DFT results

kesterite-type Ag2ZnGeS4 / r²SCAN / calculated band gap Eg 1.46 eV; vs expt.: Ag2ZnGeS4 (tetragonal, I-42m): band gap 2.5 eV
TiTaN3 in R-3 / r²SCAN / calculated smallest direct gap 1.47 eV
4H-elemental silicon in P63/mmc, #194 / HSE06 / calculated band gap Eg 1.12 eV; vs expt.: Si (phase not stated): band gap 1.17 eV (near 0 K)
rhombohedral Na1 Sc1 Te2 in R-3m, #166 / r²SCAN / density 4.64 g cm⁻³ / formation energy ΔEcp relative to the most competing phases -91 meV atom⁻¹ / E_coh 3.82 eV per atom
rhombohedral ordered LaGa0.5Al1.5(0001) surface in R-3m, #166 / RPBE / *NH adsorption energy ΔE from RPBE -0.14 eV / *NH2 adsorption energy ΔE from RPBE -0.57 eV / ΔE_NH* − ΔE_NH2* calculated with RPBE 0.43 eV
cubic barium dihydride in Fm-3m, #225 / r²SCAN / shear modulus 19 GPa / Young's modulus of elasticity 46 GPa
monoclinic Ca5 Li1 O9 V3 in Cm, #8 / HSE06 (remark: the magnetic order is undecided) / maximum atomic magnetic moment μ_max 2.19 μ_B / magnetisation μ0M 0.11 T / FM stabilisation energy against the most favourable competing order -36 meV per magnetic atom
La9Gd3OCl34 in Pm / r²SCAN (remark: the magnetic order is undecided) / net spin moment 0.15 μ_B/atom
trigonal Ag1 Hf1 S6 Ti2(11-22) surface in P-31m, #162 / r²SCAN / E_surf 0.49 J m-2
rhombohedral Bi4 Br9 Ca12 K3 Se3 in R32, #155, sodium incorporated on the calcium sublattice / the study of a defect (r2SCAN, along one configuration coordinate) / HR factor of the defect 30.2 / room-temperature spectral width of the acceptor emission 0.38 eV
rhombohedral B2 O6 V1 Zr1 in R-3, #148 / r²SCAN / shear modulus 75 GPa / Young's modulus of elasticity 195 GPa
zircon-type holmium vanadate / HSE06 (remark: 4f levels left out) / calculated band gap Eg 4.49 eV; vs expt.: band gap 3.79 eV (optical absorption)
rhombohedral ordered BeSe0.5S0.5 in R3m, #160 / derived from a search for surface states (r2SCAN) (remark: may differ on a face or cut of like energy) / bulk bandgap retention at the surface with a semilocal functional 92 %
orthorhombic magnesium orthogermanate in Imma, #74 / r²SCAN / formation energy from the elements -2.52 eV per atom
monoclinic At1 Mn15 Na1 Se15 in C2, #5 / HSE06 / formation energy from the elements -1.03 eV per atom
BaZn3(NH2)3F5 in P1 / HSE06 / cell volume per atom 13.9 Å3/atom